DFT results

compound & space group & case & method & result & lab value \\
\hline
Ga2Ru5Hf2 & Cmcm, orthorhombic & - & r2SCAN meta-GGA & average volume per atom 15.0 Å3/atom & - \\
TaTlF8 & Cmmm, orthorhombic & - & HSE06 hybrid DFT & computed smallest direct band-gap energy Eg,dir 6.18 eV; computed band gap including spin-orbit coupling 5.89 eV & - \\
Cr16Bi2PbAg4SrO56 & I4, tetragonal & - & r2SCAN meta-GGA & density ρ 4.12 g/cm3; energy relative to competing phases 24 meV atom⁻¹; cohesive energy 4.57 eV per atom & - \\
Hf3Y2 & Cmcm, orthorhombic & - & a search for other structures (r2SCAN, from learned potentials' guesses) & energy above this phase of the most stable alternative polymorph from a structure search 2 meV atom⁻¹ & - \\
cubic V2AlO4 & - & - & r2SCAN meta-GGA & shear modulus μ 92 GPa; Young's modulus (Y) 242 GPa & - \\
Ba15CuW7ReO40 & Cm & - & HSE06 hybrid DFT & density ρ 7.19 g/cm3 & - \\
NbTaHf2C4 & P2/m, monoclinic & - & r2SCAN meta-GGA & bulk elastic modulus 287 GPa & - \\
Zn3BeCa2P4 & P-3m1, trigonal & (02-21)-oriented surface & r2SCAN meta-GGA & ionisation energy 4.05 eV & - \\
CsNb6O11B2 & P-3m1, trigonal & face: (0 0 1) & r2SCAN meta-GGA & area fraction of {0001} facets in the Wulff shape 70 % & - \\
BiInF8 & Cmmm & - & HSE06+D3 & net spin moment 0.00 μ_B/atom & - \\
CuNi6Ge & Fm-3m, cubic & interstitial hydrogen atom (H_i) & r2SCAN meta-GGA & Eb of one added H atom 0.19 eV; volume occupied by a single inserted H atom 2.0 Å^3; change in total magnetization of the cell upon insertion of one H atom -0.55 Bohr magnetons; decrease in total magnetic moment on adding one H atom 0.55 Bohr magnetons & - \\
Na3TeF & Pm-3m, cubic & - & r2SCAN meta-GGA & shallow-acceptor binding energy (hydrogenic effective-mass model) 352.73 meV; effective acceptor Bohr radius aA 2.4 Å; hydrogenic donor ionization energy ED 55.83 meV; hydrogenic donor radius 14.2 Å; static dielectric constant for point-charge screening 9.3 & - \\
MnCr2C2 & Pnma, orthorhombic & - & r2SCAN meta-GGA & bulk elastic modulus 234 GPa & - \\
ilmenite TiCdO3 & - & - & HSE06 hybrid DFT & average volume per atom 11.8 Å3/atom & volume = 11.85 Å³/atom (diffraction) \\
Ta2Zr3N4 & P63/mmc, hexagonal & (10-15)-oriented surface & r2SCAN meta-GGA & surface energy per unit area 2.18 J/m2 & - \\
ZnPb2SeF4 & Pmn21, orthorhombic & - & r2SCAN meta-GGA & E_f -2.10 eV per atom & - \\
Al2SrSi3S10 & P4/mcc, tetragonal & - & r2SCAN meta-GGA & net spin moment 0.00 μ_B/atom & - \\
TaCaNa2As3 & Pnma, orthorhombic & - & r2SCAN meta-GGA & average volume per atom 25.0 Å3/atom & - \\
Co5Ir2 & C2/m & (112) surface & r2SCAN meta-GGA & electron work function 5.18 eV & - \\
SnMoO4F2 & P-1 & (001) surface & HSE06, as a correction to r2SCAN+rVV10 & ionization energy (HSE06) 10.60 eV; electron affinity χ calculated with HSE06 5.91 eV & - \\
MgCu2SiSe2S2 & C2, monoclinic & - & r2SCAN meta-GGA & E_f -0.74 eV per atom & - \\
Cu2Bi2Pb2O4TeSe & Pmma, orthorhombic & - & r2SCAN+rVV10 & density ρ 9.10 g/cm3; energy relative to competing phases 24 meV atom⁻¹; cohesive energy 3.90 eV per atom & - \\
Al7Os5W & I4mm, tetragonal & - & r2SCAN meta-GGA & density ρ 12.19 g/cm3; energy relative to competing phases 50 meV atom⁻¹; cohesive energy 6.15 eV per atom; DOS at EF 0.21 per eV per atom & - \\
Zn2La6O6Te2Se3 & Imm2, orthorhombic & (100)-oriented surface & r2SCAN meta-GGA & surface energy per unit area 0.96 J/m2 & - \\